Computed values

PBEsol+D3(BJ) predicts that BaMg3O4 (space group Cmmm) (remark: without LO-TO splitting) has a top optical phonon of 590 cm⁻¹.
MACE-MPA-0 (machine-learned potential) predicts that Sc5C3N (space group P63mc) (+3% [0001]/[1-100] shear strain) (remark: without LO-TO splitting) has a top optical phonon of 575 cm⁻¹.
r2SCAN+D3(BJ) gives La2RbCsO4 (space group P-6m2) ((0001) plane strained biaxially by -1.5%) (remark: without LO-TO splitting) a top optical phonon of 453 cm⁻¹.
HSE12s gives Ga2Ag2La (space group I4/mmm) (remark: without LO-TO splitting) a top optical phonon of 221 cm⁻¹.
GGA-PBEsol predicts that Pt2Hf2Mg (space group Immm) (remark: without LO-TO splitting) has a top optical phonon of 378 cm⁻¹.
r²SCAN predicts that AgLaBaS3 (space group Cmcm) (+3% axial strain in the [001] direction) (remark: without LO-TO splitting) has a top optical phonon of 264 cm⁻¹.
HSE06 gives PdSnSe2 (space group R-3m) (remark: without LO-TO splitting) a top optical phonon of 163 cm⁻¹.
GGA-PBEsol predicts that Sc2S (space group P-3m1) (+1.2% axial strain in the [1-100] direction) (remark: without LO-TO splitting) has a top optical phonon of 347 cm⁻¹.
PET-OMAD-S (machine-learned potential) predicts that Al3In2AuSc3 (space group P-62m) (remark: without LO-TO splitting) has a top optical phonon of 317 cm⁻¹.
GGA-PBEsol predicts that InAg2Ti (space group Fm-3m) (remark: without LO-TO splitting) has a top optical phonon of 180 cm⁻¹.
HISS predicts that A15 AuNb3 ((111) plane strained biaxially by +3%) (remark: without LO-TO splitting) has a top optical phonon of 257 cm⁻¹.
PET-MAD-S 1.6 (machine-learned potential) predicts that ZrVN2 (space group P-6) (remark: without LO-TO splitting) has a top optical phonon of 722 cm⁻¹.
r²SCAN predicts that Be2Mg2SeTe3 (space group P-4m2) (on the lattice of Be2Mg2STe3) (remark: without LO-TO splitting) has a top optical phonon of 498 cm⁻¹.
r²SCAN gives Cu2GeS2Se (space group Imm2) ((001) plane strained biaxially by +1%) (remark: without LO-TO splitting) a top optical phonon of 379 cm⁻¹.
GGA-PBEsol gives ZnCd4SeTe4 (space group I-4m2) ((001) plane strained biaxially by -0.75%) (remark: without LO-TO splitting) a top optical phonon of 185 cm⁻¹.
GGA-PBEsol predicts that MoP (molybdenum phosphide) (space group P-6m2) (+2.4% [11-20]/[0001] shear strain) (remark: without LO-TO splitting) has a top optical phonon of 433 cm⁻¹. In the lab, unstrained MoP (P-6m2) shows a highest zone-centre phonon of 409 cm⁻¹ (single crystal, Raman at room temperature).